DFT results

Q: What does MACE-MPA-0 (machine-learned potential) give for VZrCSi (#123)?
A: The volume is 13.9 A^3/atom.

Experiment gives SiO2 (P3121) a volume of 12.56 Å³/atom (298 K, diffraction).
Task: estimate the BKS (force field) result for alpha-quartz SiO₂ (#152).
Answer: volume 12.7 A^3/atom

As measured, Li2PtGa (F-43m) has a volume of 13.97 Å³/atom (diffraction).
Task: estimate the optB88-vdW result for Li2PtGa (F-43m).
Answer: volume 14.2 A^3/atom

Task: estimate the PBEsol result for NiCu₃ (#221).
Answer: volume 11.0 A^3/atom

Q: What does PET-OMat-S+D3(BJ) (machine-learned potential) give for BeWO₄ (#216)?
A: The volume is 20.5 A^3/atom.

Experiment gives LaSb (Fm-3m) a volume of 34.17 Å³/atom (diffraction).
Q: What does r²SCAN give for rock-salt LaSb (#225)?
A: The volume is 35.3 A^3/atom.

When unstrained Cu (Fm-3m) is measured, the volume is 11.81 Å³/atom (diffraction).
Q: What does GFN1-xTB (tight binding) give for Cu (Fm-3m) (-2.25% biaxial strain in the (001) plane)?
A: The volume is 13.8 A^3/atom.

When Mg (P63/mmc) is measured, the volume is 23.24 Å³/atom (diffraction).
Q: What does PBEsol give for hcp Mg (#194)?
A: The volume is 22.5 A^3/atom.